Computed values

Task: estimate the DFT (PBE) result for TiNbO₄ (I4̄m2, no. 119) (+3.6% biaxial strain in the (001) plane).
Answer: net magnetic moment 0.10 μB/atom

Q: What does r2SCAN meta-GGA give for CdFe₂O₄ (I4₁/amd, no. 141)?
A: The net magnetic moment is 0.00 μB/atom.

Task: estimate the optB88-vdW result for SbVSe₄ (P6̄m2, no. 187).
Answer: net magnetic moment 0.16 μB/atom

Task: estimate the DFT (PBE) result for Cu2NCl (P42).
Answer: net magnetic moment 0.20 μB/atom

Q: What does PBE+U give for Li5NiSi2O8 (C2)?
A: The net magnetic moment is 0.19 μB/atom.

Task: estimate the r2SCAN meta-GGA result for Ba6Y2Fe4O15 (C2).
Answer: net magnetic moment 0.00 μB/atom

Task: estimate the DFT (PBE) result for CoMnAs₂ (Pmn2₁, no. 31) (at 8 GPa).
Answer: net magnetic moment 0.25 μB/atom

Measurements on unstrained FePt (P4/mmm) find a net moment of 1.7 μB/atom.
Q: What does DFT-LDA give for fct FePt (+1% biaxial strain in the (001) plane)?
A: The net magnetic moment is 1.54 μB/atom.

Q: What does PBE+U give for Ni₉Cu₃O₁₆ (P4̄m2, no. 115)?
A: The net magnetic moment is 0.11 μB/atom.

Task: estimate the r2SCAN+rVV10 result for TiN (I4/mmm, no. 139).
Answer: net magnetic moment 0.15 μB/atom

Task: estimate the MS2 result for NaMnH3 (Pm-3m) (+1.5% biaxial strain in the (111) plane, other dimensions held) (remark: not the ground state).
Answer: net magnetic moment 0.00 μB/atom

Q: What does DFT (PBEsol) give for Mn₆AgZnN₂ (P4/mmm, no. 123)?
A: The net magnetic moment is 0.97 μB/atom.

Q: What does rSCAN give for Co3Pt2Ni3 (P-4m2) (-0.8% biaxial strain in the (001) plane)?
A: The net magnetic moment is 1.13 μB/atom.

Q: What does PBE+U give for CdCoMnO₄ (Pmmn, no. 59)?
A: The net magnetic moment is 0.86 μB/atom.

Q: What does MS2 give for Ti2TaNbO8 (C2/m)?
A: The net magnetic moment is 0.14 μB/atom.

Task: estimate the r2SCAN meta-GGA result for Fe₄Co₅Ni (P4/mmm, no. 123) (+3% uniaxial strain along [100], other dimensions held).
Answer: net magnetic moment 2.14 μB/atom

Task: estimate the PBE+U result for RbNa₇Fe₂O₆ (C2/m, no. 12).
Answer: net magnetic moment 0.50 μB/atom

Task: estimate the DFT-LDA result for VW2MoS8 (P3m1) (at 2 GPa).
Answer: net magnetic moment 0.00 μB/atom

Q: What does DFT (PBEsol) give for ScBi₂RuO₆ (R3, no. 146)?
A: The net magnetic moment is 0.10 μB/atom.

Task: estimate the revTPSS result for Li2MnV3O8 (R3m) (-1% uniaxial strain along [0001]).
Answer: net magnetic moment 0.57 μB/atom

Q: What does DFT (PBEsol) give for Mn₃Co₅ (Im3̄m, no. 229)?
A: The net magnetic moment is 2.10 μB/atom.

Q: What does DFT (PBEsol) give for Mn₂CoCuSb₂ (P4̄m2, no. 115) (+3% biaxial strain in the (100) plane)?
A: The net magnetic moment is 1.33 μB/atom.

When BiFeO3 (perovskite) is measured, the saturation moment per atom is 0.01 μB (in a saturating field, 5 K, weak ferromagnetism of canted antiferromagnet, epitaxial film, SQUID magnetometry).
Q: What does rSCAN give for rhombohedral BiFeO₃ (+1% uniaxial strain along [0001]) (remark: not the ground state)?
A: The net magnetic moment is 1.00 μB/atom.

Task: estimate the DFT (PBEsol) result for Co₃Pd (C2/m, no. 12) (+1.5% biaxial strain in the (001) plane, other dimensions held).
Answer: net magnetic moment 1.37 μB/atom